Simulation summary

formula; space group; system; expt.; method; remark; result
θ-Al2O3; C2/m; +0.8% biaxial strain in the (001) plane; "Al2O3 (C2/m): a = 11.86, c = 5.63 Å (powder, X-ray diffraction, on the paper's own axes); unstrained Al2O3 (θ, C2/m): density 3600 kg/m³ (approximate value)"; DFT-PBEsol; -; "a 11.92 Å; unit-cell edge length b 2.946 Å; c lattice constant 5.619 Å; volumetric mass density 3.538 g/cc; average nearest-neighbour interatomic distance 1.798 Å; shortest O–neighbor distance in the first coordination shell 1.764 Å"
LaTiO3; P3m1; on the lattice of LaLuO3; -; DFT-PBE; -; "average DOS within approximately ±0.2 eV of the Fermi level 0.717 states/eV per atom; spin polarization near EF 94.59 %"
cubic BaFeO3; #221; no spin; -; BLYP; doubtful; average DOS within approximately ±0.4 eV of the Fermi level 1.309 states/eV per atom
rhombohedral TiCu; #166; -; -; EAM (force field); doubtful: it relaxed to a cell whose proportions differ from the given one's by over 8%; elastic tensor component C44 32.53 GPa
zinc-blende InAs; F-43m; +2.25% biaxial strain in the (110) plane, other dimensions held; -; DFT-r2SCAN; -; lowest optical phonon frequency at Γ (imaginary shown as negative) 195.6 cm⁻¹
cubic Li3As (lithium arsenide); #225; -; -; DFT-PBEsol; without LO-TO splitting; ω_max(Γ) 384 cm⁻¹
trigonal EuGeN2; #156; -; -; SevenNet-l3i5 (machine-learned potential); doubtful: it relaxed to a cell whose proportions differ from the given one's by over 8%; mean atomic volume 15.5 A^3/atom
orthorhombic Fe6CoPd; #38; -; -; DFT-PBE; doubtful: it includes the strain energy of another functional's geometry; E_form 0.04 eV per atom
tetragonal Ag5FI4; #139; -; -; PET-MAD-S 1.6 (machine-learned potential); without LO-TO splitting; ω_max(Γ) 187 cm⁻¹
ScGa2AlO6; R3; -; -; DFT-PBE; -; mean atomic volume 10.1 A^3/atom
monoclinic KY2AgO4; #12; -1.6% biaxial strain in the (010) plane; -; DFT-PBEsol; -; theoretical direct gap Eg,dir 2.512 eV
rhombohedral PbGeAs2; #160; on the lattice of PbSnAs2; -; DFT-PBE; -; theoretical bandgap 0.00 eV
rhombohedral Hf3Ni4; #148; -; -; DFT-PBE; -; mean atomic volume 15.4 A^3/atom
ThCr2Si2-type LaCo2Si2; I4/mmm; -; -; DFT-PBE; without LO-TO splitting; ω_max(Γ) 370 cm⁻¹
Si (silicon); -; at 1.5 GPa; "Si (Fd-3m) at ambient pressure: shear modulus 65.97 GPa (298 K), Young's modulus 165 GPa (bulk), C44 79.62 GPa (single crystal, 300 K); Si (cubic, Fd-3m) at ambient pressure: C11 166 GPa (single crystal, 298 K), C12 64 GPa (single crystal, 298 K, adiabatic)"; GFN1-xTB (tight binding); -; "G_Hill 47.53 GPa; modulus of elasticity (Hill average) 122.0 GPa; elastic tensor component C11 139.3 GPa; elastic tensor component C12 71.51 GPa; elastic tensor component C44 59.60 GPa"
ZrVH3; Cmcm; -; -; DFT-PBE; -; total magnetic moment per atom 0.12 Bohr magnetons per atom
cubic Pb2TiRuO6; #225; -; -; DFT-PBE; -; "volumetric mass density 8.730 g/cc; average nearest-neighbour interatomic distance 2.147 Å; a 7.946 Å; average Pb-site bond length (12 nearest neighbors) 2.809 Å"
3R-MoSSe; -; +1% uniaxial strain along [11-20]; -; MACE-MPA-0+D3(BJ) (machine-learned potential); -; mean atomic volume 18.8 A^3/atom
SrCaRu2O6; Imm2; +1% uniaxial strain along [100]; -; DFT-PBEsol; -; "longest O bond length in the first coordination shell 1.992 Å; mean ε_trans -0.298 %"
rhombohedral double perovskite Ba2BiTaO6; -; +2% uniaxial strain along [0001]; Ba2BiTaO6 (R-3): band gap 3.2 eV (film, 40 nm, optical absorption); PBE0@PBE; -; theoretical bandgap 4.42 eV
monoclinic ordered PtPdGe0.5Si1.5; #6; -; -; PET-OMAD-S (machine-learned potential); -; lowest optical phonon frequency at Γ (imaginary shown as negative) 60.28 cm⁻¹
Sn3SiO8; Pmmm; -; -; DFT-PBE; -; "a 3.117 Å; unit-cell edge length b 6.584 Å; c lattice constant 6.704 Å; volumetric mass density 6.183 g/cc; average nearest-neighbour interatomic distance 1.968 Å"
monoclinic ordered MoSe0.75Te1.25; #6; -; -; rev-vdW-DF2; -; E_form -0.40 eV per atom
rhombohedral Zr2V3N5; #166; -; -; CHGNet 0.3.0 (machine-learned potential); -; mean atomic volume 10.2 A^3/atom
tetragonal WSi2; I4/mmm; -3.6% biaxial strain in the (001) plane; -; PET-MAD-S 1.6 (machine-learned potential); -; "E_strained − E_unstrained 58.43 meV per atom; mean biaxial stress (tension positive) -21.49 GPa"
tetragonal Ba2FeNbO6 (barium iron niobate); #123; -0.8% biaxial strain in the (110) plane; -; DFT-PBEsol; -; "a 3.985 Å; c lattice constant 8.176 Å; volumetric mass density 6.644 g/cc; average nearest-neighbour interatomic distance 2.130 Å; shortest Ba–neighbor distance in the first coordination shell 2.740 Å; longest Ba bond length in the first coordination shell 2.973 Å"
trigonal TiS2 (titanium disulfide); #164; on the lattice of SnS2; -; PBE+D3(BJ); without LO-TO splitting; ω_max(Γ) 288 cm⁻¹
AuAg2I3; Cmcm; -; -; DFT-PBEsol; -; mean atomic volume 27.8 A^3/atom
trigonal NaLiNbO2; #156; -; -; MACE-MPA-0 (machine-learned potential); -; "G_Hill 31.92 GPa; modulus of elasticity (Hill average) 84.35 GPa; elastic tensor component C11 186.1 GPa; elastic tensor component C12 69.16 GPa; elastic tensor component C13 24.68 GPa; elastic tensor component C33 126.1 GPa"
tetragonal ordered BaHf0.5Zr0.5O3; #123; -; -; LAK; doubtful; orientationally averaged effective hole mass (harmonic average) 1.283 m0
ZrWAg2S4; P3m1; -; -; PBE+D3(BJ); -; mean atomic volume 18.2 A^3/atom
Ba4Zr3SnO12; P4/mmm; +2% biaxial strain in the (001) plane; -; rigid-ion Morse (force field); -; lowest optical phonon frequency at Γ (imaginary shown as negative) 62.36 cm⁻¹